Calculated properties

Compound; Space group; Case; Functional; Calculated band gap [eV]; lab value
Ca2Al7Ga; #21; -; HSE06 hybrid DFT; 0.0; -
MgPtCuIn; #216; (110) facet, 6.7 Å thick layer; HSE06 hybrid DFT; 0.0; -
Hf2RhZn; P4/mmm; (110) surface, 7.0 Å film; HSE06 hybrid DFT; 0.0; -
Fe2ZnAl; #119; (100) facet, 7.2 Å thick layer; r²SCAN+rVV10; 0.0; -
MgZrN2; #62; (100) facet, 9.6 Å thick layer; DFT-LDA; 1.9; -
Pu; Fddd; (001) surface, 10.5 Å film; r²SCAN+SOC; 0.0; bulk Pu (γ, orthorhombic, Fddd): band gap = 0 eV (metallic, no gap)
Ba4CaZn; #123; -; HSE06 hybrid DFT; 0.0; -
Nb5Fe; Cmmm; (100) surface, 6.8 Å film; MS-B86bl; 0.0; -
SrNi2P2; #139; (100) facet, 11.7 Å thick layer; HISS; 0.0; bulk SrNi2P2 (Immm): band gap = 0 eV (a metal, no gap)
La2GaN3; #15; (001) facet, 17.8 Å thick layer; HISS; 2.9; -
CsGeTaS5; P-1; -; HSE12; 2.2; CsGeTaS5 (triclinic): band gap = 1.99 eV
RuNi4Al5; #83; (101) facet, 10.7 Å thick layer; HSE06 hybrid DFT; 0.0; -
K4BiSb3S4Se4; Cm; -; HSE06 hybrid DFT; 1.4; -
Rb2NiBr5; #107; (100) facet, 11.1 Å thick layer; HISS; 1.1; -
vanadium(IV) selenide (VSe2); #160; two-dimensional crystal, 2 layers thick; LDA+SOC; 0.0; -
ZnIr2Sn2; #164; (10-11) facet, 12.4 Å thick layer; HSE06 hybrid DFT; 0.0; -